DFT results

formula, space group, system, theory, remark, computed electronic band gap [eV], measured
V5Ni, "Cmmm, no. 65", -, HISS, -, 0.00, -
L12 TiPd3, "Pm-3m, no. 221", ε_biax = -1.5% in the (111) plane, HISS, -, 0.00, -
Ti3Nb3Ir2, "Pmm2, no. 25", -, DFT-HSE06, -, 0.00, -
CuGaTe2, "Cm, no. 8", -, HSEsol, -, 0.00, CuGaTe2 (I-42d): band gap 1.24 eV (at about 300 K)
BaSr3Cd2Sb4, "Cm, no. 8", -, DFT-r2SCAN, -, 0.96, -
Ga5AlN6, "Cmmm, no. 65", -, mTASK, -, 1.88, -
MgTiIrAl, "F-43m, no. 216", -, QSGW, -, 1.55, -
Hf2ZrTiS4Se4, "C2/m, no. 12", -, HSE06+D3(BJ), -, 0.69, -
Rh2CoAl4, "R-3m, no. 166", -, optPBE-vdW, -, 0.00, -
Pb6SiO8, "F-43m, no. 216", at the lattice parameters of Sn6SiO8, DFT-HSE06, -, 2.84, -
Cs3Au2I, Immm, -1% uniaxial strain along [001], DFT-r2SCAN, -, 3.07, -
NaB2NbO6, "R-3, no. 148", -, AM05, -, 3.31, -
LuNbS4, "C2/c, no. 15", -, optB88-vdW, -, 0.18, -
ZrSi2, "P6_222, no. 180", -, DFT-r2SCAN, -, 0.00, "ZrSi2 (phase not stated): band gap 0 eV (metallic, no gap)"
Ba3FeBi2O9, "P-3m1, no. 164", +6.75% shear deformation between [11-20] and [1-100], r2SCAN+rVV10, -, 0.00, -
Ag3InCu2Sn2, "Amm2, no. 38", -, DFT-HSE06, doubtful: it relaxed to a cell whose proportions differ from the given one's by over 8%, 0.00, -